DFT results

- Ga2In4P3Sb3 (space group Pmm2): PET-MAD-S 1.6 (machine-learned potential) (remark: without LO-TO splitting) highest-frequency Γ mode without LO–TO splitting 322 cm^-1
- Au2Br5I3Tl2 (space group P1), (001) in-plane biaxial strain of +3%, no out-of-plane cell relaxation: rVV10 (remark: without LO-TO splitting) highest-frequency Γ mode without LO–TO splitting 215 cm^-1
- Cs2NaCdF6 (space group Fm-3m): AM05 (remark: without LO-TO splitting) highest-frequency Γ mode without LO–TO splitting 392 cm^-1
- PbSe2 (space group I4/mcm), -0.75% uniaxial strain parallel to [100]: r2SCAN meta-GGA (remark: doubtful: the cell may not be fully relaxed; without LO-TO splitting) highest-frequency Γ mode without LO–TO splitting 272 cm^-1
- double perovskite Ba2O6ScTa (space group Fm-3m): HSE06 hybrid DFT (remark: without LO-TO splitting) highest-frequency Γ mode without LO–TO splitting 826 cm^-1
- Cs2RuO2Cl4 (space group I4/mmm): r2SCAN meta-GGA (remark: without LO-TO splitting) highest-frequency Γ mode without LO–TO splitting 908 cm^-1
- CdGa6W3Zn2 (space group Fmmm): DFT (PBEsol) (remark: without LO-TO splitting) highest-frequency Γ mode without LO–TO splitting 246 cm^-1
- Co2Si3Ta (space group P-4m2): r2SCAN meta-GGA (remark: without LO-TO splitting) highest-frequency Γ mode without LO–TO splitting 378 cm^-1
- hexagonal OZr, +1.6% uniaxial strain parallel to [1-100]: DFT (PBEsol) (remark: without LO-TO splitting) highest-frequency Γ mode without LO–TO splitting 523 cm^-1
- Mn2Ta (space group I4/mmm): r2SCAN meta-GGA (remark: without LO-TO splitting) highest-frequency Γ mode without LO–TO splitting 316 cm^-1
- Hg3PbSeTe3 (space group R3m): r2SCAN meta-GGA (remark: without LO-TO splitting) highest-frequency Γ mode without LO–TO splitting 145 cm^-1
- CrFePt2 (space group I-4m2): DFT (PBEsol) (remark: without LO-TO splitting) highest-frequency Γ mode without LO–TO splitting 213 cm^-1
- Se5Zr (space group Cmcm), -2.4% uniaxial strain parallel to [001]: PET-OMAD-S+D3(BJ) (machine-learned potential) (remark: without LO-TO splitting) highest-frequency Γ mode without LO–TO splitting 300 cm^-1
- L12 Pd3Sn (space group Pm-3m), (111) biaxial strain, ε = +0.75%: r2SCAN meta-GGA (remark: without LO-TO splitting) highest-frequency Γ mode without LO–TO splitting 196 cm^-1
- GeO8SiTi2 (space group I-4m2), lattice parameters set to Sn2SiGeO8 values: r²SCAN+D3(BJ)-ATM (remark: without LO-TO splitting) highest-frequency Γ mode without LO–TO splitting 879 cm^-1
- FeGeRhRu (space group F-43m): SevenNet-0 (machine-learned potential) (remark: without LO-TO splitting) highest-frequency Γ mode without LO–TO splitting 216 cm^-1
- Cr7Mo (space group I4/mmm): PET-OMat-S (machine-learned potential) (remark: without LO-TO splitting) highest-frequency Γ mode without LO–TO splitting 315 cm^-1
- COS (space group R3m), external pressure of 3 GPa: r²SCAN+D3(BJ) (remark: without LO-TO splitting) highest-frequency Γ mode without LO–TO splitting 2049 cm^-1; vs observed: COS (R3m): highest zone-centre phonon = 2004 cm⁻¹ (film, 65 K, infrared transmission at normal incidence)
- LaYCo (space group Immm): r2SCAN meta-GGA (remark: without LO-TO splitting) highest-frequency Γ mode without LO–TO splitting 179 cm^-1
- LuNaPo2 (space group R-3m), +1.6% uniaxial strain parallel to [11-20]: DFT (PBEsol) (remark: without LO-TO splitting) highest-frequency Γ mode without LO–TO splitting 146 cm^-1
- GaPt2Zn (space group I4/mmm): PET-OMat-S (machine-learned potential) (remark: without LO-TO splitting) highest-frequency Γ mode without LO–TO splitting 178 cm^-1
- GaTa3 (space group P4/mmm): HISS (remark: without LO-TO splitting) highest-frequency Γ mode without LO–TO splitting 209 cm^-1
- Ti5Sn (space group Cmmm): PET-OMAD-S (machine-learned potential) (remark: doubtful: it relaxed to a cell whose proportions differ from the given one's by over 8%; without LO-TO splitting) highest-frequency Γ mode without LO–TO splitting 261 cm^-1
- ordered Si0.5Ge0.5 (space group P3m1), external pressure of 4.5 GPa: DFT-LDA (remark: without LO-TO splitting) highest-frequency Γ mode without LO–TO splitting 436 cm^-1; vs observed: Si0.5Ge0.5 (diamond-type random alloy, Fd-3m): highest zone-centre phonon = 490 cm⁻¹ (film, 300 K, Raman scattering)
- zinc-blende CoN: MACE-MPA-0 (machine-learned potential) (remark: without LO-TO splitting) highest-frequency Γ mode without LO–TO splitting 266 cm^-1
- Hf2N2S (space group I4/mmm): WC (remark: without LO-TO splitting) highest-frequency Γ mode without LO–TO splitting 670 cm^-1
- Y3PdCd2 (space group P4/mmm): PET-OMat-S (machine-learned potential) (remark: without LO-TO splitting) highest-frequency Γ mode without LO–TO splitting 163 cm^-1
- AgBa2Cu (space group R3m): MACE-MPA-0 (machine-learned potential) (remark: without LO-TO splitting) highest-frequency Γ mode without LO–TO splitting 121 cm^-1
- AgK2LiSeTe (space group I2_12_12_1): PET-MAD-S 1.6 (machine-learned potential) (remark: without LO-TO splitting) highest-frequency Γ mode without LO–TO splitting 287 cm^-1
- ordered Al0.5Ga0.5S (space group Cm): r²SCAN+D3(BJ) (remark: without LO-TO splitting) highest-frequency Γ mode without LO–TO splitting 481 cm^-1
- Zr3MoCN3 (space group Amm2): PET-MAD-S 1.6 (machine-learned potential) (remark: without LO-TO splitting) highest-frequency Γ mode without LO–TO splitting 625 cm^-1
- MgSc2GeO6 (space group P-3m1), +1.6% biaxial strain in the (0001) plane: DFT (PBEsol) (remark: without LO-TO splitting) highest-frequency Γ mode without LO–TO splitting 759 cm^-1